DFT results

Pd [Fm-3m], at 3 GPa | DFT (r2SCAN) | V/N 15 Å^3/atom; vs measured: Pd (Fm-3m) at ambient pressure: volume 14.71 Å³/atom (diffraction)
SrPbTi2O6 [Pmm2], -1.5% biaxial strain in the (010) plane | DFT-PBEsol (remark: doubtful) | CBM effective mass 0.64 m0